Calculated properties

monoclinic LiLa2RuO6 [C2/m]
functional: BLYP
remark: not the ground state
largest single-site spin moment (m_max): 1.797 μB
experiment: LiLa2RuO6 (P21/c): ordered moment = 2.2 μB (for Ru, give or take 0.2, by neutron diffraction)

hexagonal gadolinium oxysulfide
functional: HSE06
largest single-site spin moment (m_max): 6.939 μB
experiment: ordered moment = 6.78 μB (powder, for Gd, 1.8 K, magnetisation plateau above 12 T)

cubic In2MnZnF6 [Fm-3m]
functional: rev-vdW-DF2
largest single-site spin moment (m_max): 4.522 μB

rhombohedral SrVF6 [R-3m], (11-20) biaxial strain, ε∥ = +2%, ε⊥ = 0
functional: r2SCAN
largest single-site spin moment (m_max): 0.835 μB
E_strained − E_unstrained: 3.001 meV per atom
avg. in-plane stress (+ = tension): 2.264 GPa

trigonal HfVTi2S8 [P3m1]
functional: rVV10
largest single-site spin moment (m_max): 1.084 μB

trigonal BaMnWO6 [P312]
functional: HSEsol
largest single-site spin moment (m_max): 2.941 μB

monoclinic VSeBr [P21/m]
functional: HSE06+D3(BJ)
largest single-site spin moment (m_max): 2.014 μB

tetragonal CaRuO4 [I41/a], -0.5% equibiaxial strain in (001)
functional: r²SCAN+rVV10
largest single-site spin moment (m_max): 0.905 μB
E_strained − E_unstrained: 0.386 meV per atom
avg. in-plane stress (+ = tension): -0.990 GPa

RuNO2F6 [Cmmm], at 6 GPa
functional: r²SCAN+rVV10
largest single-site spin moment (m_max): 1.796 μB

VSnO4 [Cmmm]
functional: PBE0
largest single-site spin moment (m_max): 0.874 μB

Co2GeS4 [I-42m]
functional: r²SCAN+rVV10
largest single-site spin moment (m_max): 2.210 μB

orthorhombic FeAs2O [Pmc21]
functional: HSE06+D3(BJ)
largest single-site spin moment (m_max): 3.510 μB

tetragonal Rb2MnSnS4 [I-42m]
functional: LDA
largest single-site spin moment (m_max): 4.354 μB

monoclinic K2CoF2Br2 [C2/m], +2% equibiaxial strain in (001)
functional: HSE06
largest single-site spin moment (m_max): 2.635 μB
avg. in-plane stress (+ = tension): 0.824 GPa

rhombohedral CdRhF6 [R-3]
functional: mBEEF
largest single-site spin moment (m_max): 0.747 μB

monoclinic V3GaO8 [Cm], under uniaxial strain of -1.2% in the [010] direction
functional: HSE06
largest single-site spin moment (m_max): 0.787 μB
E_strained − E_unstrained: 1.400 meV per atom
axial stress under uniaxial loading (tensile positive): -3.159 GPa

VMoF6 [R-3]
functional: r2SCAN
largest single-site spin moment (m_max): 1.925 μB

monoclinic CaCdVO4 [Cm]
functional: revPBE0
largest single-site spin moment (m_max): 0.863 μB